Computed values

Formula & Space group & Case & Method & Result & expt. \\
\hline
HfNbCN & R3m & Bi substituting for Nb, substituted fraction x = 1/7 & DFT-PBE & cell parameter a 3.235 Å; c lattice constant 15.87 Å; average distance from the impurity site to the 6 nearest atoms 2.406 Å; ΔV/V (per-atom volumes) 3.655 % & - \\
Mn$_2$SbBi & P$\bar{6}$m2 & - & DFT-PBE & cell parameter a 4.192 Å; c lattice constant 5.697 Å; ρ 8.437 g/cm³; average nearest-neighbor distance ⟨d$_{NN}$⟩ 2.780 Å; shortest interatomic contact 2.751 Å & - \\
beta-Sn$_3$N$_4$ & P6$_3$/m & Se substituting for N (site 2 of 2), substituted fraction x = 1/16 & DFT-PBEsol & cell parameter a 9.013 Å; c lattice constant 3.464 Å; average distance from the impurity site to the 3 nearest atoms 2.596 Å; ΔV/V (per-atom volumes) 5.037 % & - \\
GaAlNAs & P3m1 & - & DFT-PBEsol & cell parameter a 3.520 Å; c lattice constant 5.985 Å; ρ 4.799 g/cm³; average nearest-neighbor distance ⟨d$_{NN}$⟩ 2.084 Å; shortest interatomic contact 1.969 Å & - \\
ordered Mg$_{0.5}$Zn$_{0.5}$Se & P6$_3$mc & Sb substituting for Mg, 25% Sb-doped & DFT-PBEsol & cell parameter a 4.039 Å; c lattice constant 14.10 Å; average distance from the impurity site to the 4 nearest atoms 2.892 Å; ΔV/V (per-atom volumes) 2.662 % & - \\
Ga$_3$AsSb$_2$ & Cm & - & DFT-PBE & cell parameter a 7.421 Å; cell parameter along the b axis 12.86 Å; c lattice constant 4.295 Å & - \\
Ti$_3$NbCN$_3$ & R3m & Mn substituting for Ti (site 1 of 3), substituted fraction x = 1/12 & DFT-PBEsol & cell parameter a 3.022 Å; c lattice constant 29.62 Å; average distance from the impurity site to the 6 nearest atoms 2.142 Å; ΔV/V (per-atom volumes) 0.086 % & - \\
cubic BAs & F$\bar{4}$3m & Si substituting for B, substituted fraction x = 1/27 & DFT-PBE & cell parameter a 4.838 Å; average distance from the impurity site to the 4 nearest atoms 2.291 Å; ΔV/V (per-atom volumes) 1.794 % & - \\
SiTe2 & - & sheet & DFT-PBE & cell parameter a 3.786 Å; out-of-plane distance between the outermost atoms 3.258 Å & - \\
TaWS4 & Pmma & - & PBE+D3(BJ) & cell parameter a 11.99 Å; cell parameter along the b axis 3.232 Å; c lattice constant 5.611 Å; ρ 7.531 g/cm³; average nearest-neighbor distance ⟨d$_{NN}$⟩ 2.423 Å; mean interlayer spacing ⟨d⟩ 5.996 Å & - \\
ZrTa$_5$C$_6$ & P$\bar{3}$m1 & B substituting for C (site 3 of 3), 4.17% B-doped & DFT-PBEsol & cell parameter a 3.170 Å; c lattice constant 15.53 Å; average distance from the impurity site to the 6 nearest atoms 2.247 Å; ΔV/V (per-atom volumes) 0.338 % & - \\
Co2SiO4 & I41/amd & - & DFT-PBE & cell parameter a 5.759 Å; c lattice constant 8.143 Å & - \\
CoCu$_5$ & P$\bar{3}$m1 & - & DFT-PBEsol & cell parameter a 2.495 Å; c lattice constant 12.37 Å & - \\
IrRhAl$_2$ & P4/mmm & - & DFT-r2SCAN & cell parameter a 2.984 Å; c lattice constant 5.977 Å & - \\
Bi$_3$Sb$_3$Se$_4$Te$_5$ & Cm & - & PBE+D3(BJ) & cell parameter a 21.89 Å; cell parameter along the b axis 4.216 Å; c lattice constant 10.12 Å; ρ 7.120 g/cm³; average nearest-neighbor distance ⟨d$_{NN}$⟩ 2.962 Å; cell angle beta (conventional cell) 103.5 deg & - \\
ZrGeTe4 & Cmc21 & - & DFT-r2SCAN & cell parameter a 4.034 Å; cell parameter along the b axis 16.77 Å; c lattice constant 11.15 Å & a = 3.979, b = 15.93, c = 10.996 Å (150 K, diffraction, on the paper's own axes) \\
Ta3NiSi4 & Pm & As substituting for Si (next to 2 Ni, 3 Si and 4 Ta), 6.25% As & DFT-PBEsol & cell parameter a 4.901 Å; cell parameter along the b axis 3.788 Å; c lattice constant 6.353 Å; average distance from the impurity site to the 9 nearest atoms 2.589 Å; ΔV/V (per-atom volumes) 0.707 % & - \\
NbWCN & P3m1 & Sn substituting for W, substituted fraction x = 1/9 & DFT-PBE & cell parameter a 2.985 Å; c lattice constant 5.579 Å; average distance from the impurity site to the 6 nearest atoms 2.305 Å; ΔV/V (per-atom volumes) 1.641 % & - \\
HfZr$_2$CN$_2$ & P3m1 & Pb substituting for Zr (next to 6 N), substituted fraction x = 1/8 & DFT-PBEsol & cell parameter a 3.276 Å; c lattice constant 7.992 Å; average distance from the impurity site to the 6 nearest atoms 2.455 Å; ΔV/V (per-atom volumes) 3.420 % & - \\
tetragonal HfO$_2$ & - & Ta substituting for Hf, (001)-oriented, in-plane biaxial strain of +0.5%, 1 of 8 sites doped & DFT-PBEsol & cell parameter a 3.570 Å; c lattice constant 5.087 Å; average distance from the impurity site to the 4 nearest atoms 2.006 Å; ΔV/V (per-atom volumes) -0.649 % & - \\
MgAg6Cl8 & Fm-3m & - & DFT-PBEsol & cell parameter a 10.85 Å & - \\
ordered Sn$_{0.25}$Si$_{0.75}$O$_2$ & Immm & - & DFT-PBE & cell parameter a 5.688 Å; cell parameter along the b axis 6.115 Å; c lattice constant 6.329 Å & - \\
AlAs & - & - & DFT-r2SCAN & cell parameter a 5.677 Å & a = 5.66 Å (298 K) \\
PtSeTe & P3m1 & As substituting for Se, 1 in 9 & DFT-PBEsol & cell parameter a 3.912 Å; c lattice constant 4.923 Å; average distance from the impurity site to the 3 nearest atoms 2.561 Å; ΔV/V (per-atom volumes) -0.664 % & - \\